Simulation summary

tantalum tetratelluride (TaTe4) (P4/mcc)
functional: r2SCAN
average volume per atom: 30.3 Å3/atom
experimental value: TaTe4 (P4cc): volume = 28.89 Å³/atom (diffraction)

Al2As2GaP (P3m1), at 4 GPa
functional: DD-r2SCANH
computed smallest direct gap: 2.714 eV